{"formula": "Y2NiPtGa4Al8", "sg": "I4/mmm", "xc": "SevenNet-l3i5 (machine-learned potential)", "G_H [GPa]": 27.67, "Hill-averaged Young's modulus [GPa]": 75.84, "C11 [GPa]": 130.4, "C12 [GPa]": 79.16, "C13 [GPa]": 80.78, "C33 [GPa]": 135.6}
{"formula": "BiTi₂Nb₂Sb", "sg": "I4mm", "xc": "HSE06", "bulk modulus K [GPa]": 104}
{"formula": "CBr4", "sg": "I-42m", "xc": "rVV10", "average volume per atom [Å³ per atom]": 28.8, "measured": "CBr4 (C2/c): volume = 31.88 Å³/atom (diffraction)"}
{"formula": "Cu₃W₂Ti₂", "sg": "P3m1", "xc": "EAM (force field)", "C44 [GPa]": 35.29, "Hill-averaged Poisson ratio": 0.331, "isotropic aggregate V_P [km s⁻¹]": 4.830, "transverse sound velocity v_t of the polycrystalline aggregate [km s⁻¹]": 2.428, "θ_D^el [K]": 330.3}
{"formula": "ZnBr2", "sg": "P-3m1", "xc": "rev-vdW-DF2", "density [g/cm3]": 4.927, "average nearest-neighbour interatomic distance [Å]": 2.633, "cell parameter a [Å]": 3.760, "cell length c [Å]": 6.199, "⟨d⟩ from the Zn site to its 6 NNs [Å]": 2.633, "measured": "ZnBr2 (orthorhombic): density = 4.2 g/cm³"}
{"formula": "ScZr4In", "sg": "Cmmm", "xc": "PET-MAD-S 1.6 (machine-learned potential)", "average volume per atom [Å³ per atom]": 23.0}
{"formula": "CoMn", "sg": "Pm3̄m", "xc": "rSCAN", "electronic density of states near the Fermi level (within about 0.2 eV) [states/eV per atom]": 0.777, "Fermi velocity averaged over the Fermi surface [10⁵ m/s]": 3.684, "spin polarization near E_F [%]": 73.30, "maximum spin magnetic moment on a single atom [μ_B]": 3.165}
{"formula": "VNiGe", "sg": "P4/nmm", "xc": "MACE-MPA-0 (machine-learned potential)", "average volume per atom [Å³ per atom]": 12.9}
{"formula": "AlNiPdTi", "sg": "P6̄m2", "case": "biaxially strained by +2% in the (101̄0) plane", "xc": "HSE06", "calculated band-gap energy [eV]": 0.00}
{"formula": "AuPt₅", "sg": "P4/mmm", "xc": "EAM (force field)", "bulk modulus K [GPa]": 236}
{"formula": "Sn₂CuO₃", "sg": "P4mm", "case": "under uniaxial strain of +0.75% in the [110] direction", "xc": "r2SCAN+D3(BJ)", "cell parameter a [Å]": 3.815, "cell length c [Å]": 13.17, "density [g/cm3]": 6.045, "average nearest-neighbour interatomic distance [Å]": 2.081, "shortest Sn–neighbor distance in the first coordination shell [Å]": 2.201, "maximum distance from Sn to its first-shell neighbors [Å]": 2.241}
{"formula": "NbCo3NiAg", "sg": "R3m", "xc": "PBEsol", "average volume per atom [Å³ per atom]": 12.2}
{"formula": "CoIrHfSc", "sg": "F4̄3m", "case": "biaxially strained by -2% in the (110) plane", "xc": "r2SCAN+SOC", "electronic density of states near the Fermi level (within about 0.2 eV) [states/eV per atom]": 0.296, "maximum spin magnetic moment on a single atom [μ_B]": 1.411, "maximum on-site orbital magnetic moment (absolute value) [μ_B]": 0.043}
{"formula": "TaNiPt", "sg": "C2/m", "case": "at 4.5 GPa", "xc": "CHGNet 0.3.0 (machine-learned potential)", "average volume per atom [Å³ per atom]": 14.5}
{"formula": "CoAgAl2", "sg": "Fm-3m", "case": "at 7.5 GPa", "xc": "r2SCAN", "average volume per atom [Å³ per atom]": 13.0}
{"formula": "iron platinum", "sg": "Amm2", "xc": "r2SCAN", "density [g/cm3]": 14.87, "average nearest-neighbour interatomic distance [Å]": 2.585, "cell parameter a [Å]": 4.367, "b lattice parameter [Å]": 7.966, "cell length c [Å]": 4.835, "⟨d⟩ from the Fe site to its 12 NNs [Å]": 2.707, "measured": "FePt (P4/mmm): density = 15.5 g/cm³ (equiatomic permanent-magnet alloy)"}
{"formula": "V₂NbSb", "sg": "Ama2", "xc": "PBEsol", "formation energy per atom [eV atom⁻¹]": -0.25}
{"formula": "Bi₃Ba₇O₂", "sg": "I4/mmm", "xc": "SevenNet-l3i5 (machine-learned potential)", "bulk modulus K [GPa]": 23}
{"formula": "CdAs2", "sg": "I4122", "case": "+2% biaxial strain in the (110) plane, other dimensions held", "xc": "sX-LDA", "calculated band-gap energy [eV]": 0.48, "measured": "unstrained CdAs2 (I4122): band gap = 1.0 eV (298 K)"}
{"formula": "Cu₂Ca₃O₄Cl₂", "sg": "I4/mmm", "case": "biaxially strained by -2% in the (100) plane", "xc": "LAK", "electronic density of states near the Fermi level (within about 0.4 eV) [states/eV per atom]": 0.142}
{"formula": "B₄P₂AsSb", "sg": "P3m1", "xc": "PET-OMat-S (machine-learned potential)", "frequency of the lowest Γ-point optical mode (negative values denote imaginary frequencies) [cm-1]": 96.19}
{"formula": "Al₆MoNb", "sg": "P4/mmm", "case": "under uniaxial strain of -1.5% in the [001] direction", "xc": "WC", "electronic density of states near the Fermi level (within about 0.2 eV) [states/eV per atom]": 0.512}
{"formula": "Fe7InCN", "sg": "P42/mmc", "xc": "PBEsol", "electronic density of states near the Fermi level (within about 0.4 eV) [states/eV per atom]": 1.123, "spin polarization near E_F [%]": -28.47, "maximum spin magnetic moment on a single atom [μ_B]": 3.085, "energy relative to the ordered F4̄3m structure [meV atom⁻¹]": 0.463}
{"formula": "trimanganese silicide", "sg": "Pm3̄n", "xc": "rev-vdW-DF2", "average volume per atom [Å³ per atom]": 10.8, "measured": "Mn3Si (Fm-3m): volume = 11.67 Å³/atom (diffraction)"}